DFT-PBEsol run on In2GaAs2Bi (Cm) finished: volume = 29.1 Å³ per atom
vdW-DF2 run on ZrW2S6 (C2/m) finished: density of states within about 0.2 eV of the Fermi level = 0.333 states/eV per atom
DFT-r2SCAN run on YScSe2 (R-3m) finished: density of states within about 0.2 eV of the Fermi level = 0.567 states/eV per atom, mean Fermi velocity = 6.176 10⁵ m/s, Drude plasma energy (mean over directions) = 5.724 eV, Drude plasma energy (in the basal plane) = 5.695 eV, Drude plasma energy (along c) = 5.781 eV, resistivity times mean free path, ρλ (mean over directions) = 11.10 10⁻¹⁶ Ω m²
DFT-HSE06 run on Ga4P2AsSb (P3m1) finished: volume = 23.0 Å³ per atom
DFT-r2SCAN run on NbRu5Si4 (P4/mmm) finished: volume = 13.0 Å³ per atom
HSE12 run on Cu2Sb-type manganese aluminum germanide (P4/nmm), (110) in-plane biaxial strain of +2%, no out-of-plane cell relaxation finished: calculated band gap = 0.00 eV [observed: unstrained MnAlGe (P4/nmm): band gap = 0 eV (metallic, no gap)]
PBEsol+DMFT run on hafnium titanium tantalum nitride Hf2TiTaN (P4/mmm) finished: largest lasting moment of a d shell in the paramagnet = 0.090 μB, largest instantaneous moment of a d shell = 1.525 μB, mass enhancement of the quasiparticles = 1.045
SOGGA run on Ti-Co-Al compound TiCo4Al3 (I4/mmm) finished: formation energy = -0.62 eV per atom
DFT-r2SCAN run on lead ruthenium oxide PbRu2O6 (P-31m), constrained to the PbMn2O6 lattice finished: density of states within about 0.2 eV of the Fermi level = 0.633 states/eV per atom
DFT-r2SCAN run on zinc tin oxide Zn2Sn3O8 (C2/m) finished: mean distance from Sn to its 6 nearest neighbours = 2.076 Å
DFT-r2SCAN run on Co2PtNiAlSi (I2_12_12_1), -1% (100) biaxial strain finished: longest distance from Al to its first shell of neighbours = 2.432 Å, strain normal to the (100) plane = 1.008 %
PBEsol on HSE06 bands+SOC run on GeSiN2O (Cm), +0.5% (001) biaxial strain finished: electron mobility at 300 K (mean over directions) = 202.2 cm²/(V s), electron mobility at 300 K (in the strained plane, on average) = 191.9 cm²/(V s), electron mobility at 300 K (normal to the strained plane) = 222.8 cm²/(V s)
MS1 run on high-pressure clinoenstatite (MgSiO3) (C2/c) finished: volume = 10.2 Å³ per atom [observed: MgSiO3 (Pbca): volume = 10.39 Å³/atom (diffraction)]
DFT-HSE06 run on ZnLaPt (P4/nmm) finished: density of states within about 0.2 eV of the Fermi level = 0.521 states/eV per atom
DFT-PBEsol run on K2Na2TiTe4 (C222), -1% biaxial strain in the (100) plane (remark: without LO-TO splitting) finished: highest zone-center phonon frequency = 286 cm⁻¹
GLLB-SC run on sodium yttrium ruthenium hydride NaYRuH6 (F-43m), -0.8% (111) biaxial strain finished: calculated band gap = 4.73 eV
PET-OMat-S (machine-learned potential) run on iron tetranitride (P-1), -2% (001) biaxial strain finished: volume = 7.2 Å³ per atom
DFT-PBEsol run on Ca-Al-In compound Ca2Al2In (Immm) finished: resistivity at 300 K = 28.8 μΩ cm
DFT-PBEsol run on barium hexafluoroiridate(IV) (R-3m), +0.75% (11-20) biaxial strain finished: volume = 14.6 Å³ per atom [observed: unstrained BaIrF6 (R-3): volume = 14.38 Å³/atom (293 K, diffraction)]
DFT-PBEsol run on Rh4As4Se3S (Cm) finished: volume = 17.5 Å³ per atom
PET-MAD-S 1.6+D3(BJ) (machine-learned potential) run on yttrium silver sulfide YAgS2 (P3m1) finished: formation energy = -1.64 eV per atom
PET-MAD-S 1.6+D3(BJ) (machine-learned potential) run on monoclinic indium monoselenide finished: volume = 27.0 Å³ per atom
rigid-ion Morse (force field) run on ZrTiGe2O8 (Immm) (remark: doubtful: the cell and its end members may not have kept one structure) finished: energy of mixing from TiGeO4 and ZrGeO4 in the Cmmm structure = 13.37 meV/atom
DFT-PBEsol run on ordered Sc0.5Al0.5N (R3m), under 12 GPa pressure (remark: without LO-TO splitting) finished: highest zone-center phonon frequency = 748 cm⁻¹